Simulation summary

PBEsol predicts that PbVO3 in P4mm (FM) has a net spin moment of 0.20 μB/atom.
LAK gives ordered CdS0.25Se0.5Te0.25 in P3m1 (remark: doubtful: it includes the strain energy of another functional's geometry) an enthalpy of formation of -0.75 eV per atom.
Stillinger-Weber (force field) predicts that ordered HgS0.5Te0.25Se0.25 in P-4m2 has a volume of 27.8 Å³ per atom.
rigid-ion Morse (force field) gives K2NiF4-type strontium orthostannate in I4/mmm (-2.4% (100) biaxial strain) a strain energy of 13.87 meV per atom and a mean biaxial stress (tension positive) of -6.468 GPa.
PBE predicts that HfZrO4 in Pmmn (+2% uniaxial strain along [010]) has a strain energy of 2.824 meV per atom and an axial stress under uniaxial loading (tensile positive) of 4.071 GPa.
PBEsol gives Ge7C in P-43m (+1.5% biaxial strain in the (001) plane) a volume of 20.2 Å³ per atom.
HSE06@PBE predicts that BaSrZrSnO6 in F-43m (uniaxially strained by +1.5% along [001]) has a calculated lowest direct band-gap energy E_dir of 6.045 eV.
PET-OMat-S (machine-learned potential) predicts that In5GaP6 in P3m1 has an enthalpy of formation of -0.24 eV per atom.
r2SCAN+rVV10 predicts that SnMoTe4 in P3m1 has a volume of 29.3 Å³ per atom.
PBEsol predicts that WMo2Al in Ama2 (uniaxially strained by -2.4% along [001]) has a volume of 14.9 Å³ per atom.
r2SCAN predicts that a two-dimensional crystal of platinum diselenide (PtSe2) (biaxial in-plane strain ε = +1%) has a VBM depth below vacuum of 6.01 eV.
PBEsol predicts that ordered Sn0.125Si0.875 in P-4m2 (lattice fixed to that of GeSi7) has a Voigt–Reuss–Hill shear modulus of 50.63 GPa, a Hill Young's modulus EH of 131.2 GPa, a C11 of 177.2 GPa, a C12 of 62.71 GPa, a C13 of 81.71 GPa and a C33 of 154.1 GPa.
PBE gives MgBe3O4 in P3m1 a Voigt–Reuss–Hill shear modulus of 78.96 GPa, a Hill Young's modulus EH of 205.1 GPa, a C11 of 294.2 GPa, a C12 of 101.7 GPa and a C13 of 88.03 GPa.
PBE predicts that NaSr2MnAs3 in Cm has a net spin moment of 0.08 μB/atom.
rVV10 predicts that alpha-tin(II) sulfide (-2.4% (100) biaxial strain) has a volume of 25.0 Å³ per atom. Experimentally, unstrained SnS (Pnma) has a volume of 24.31 Å³/atom (diffraction).
PBEsol gives 2H-silicon carbide in P63mc (-1% (11-20) biaxial strain) a strain perpendicular to the (11-20) plane of 0.368 %.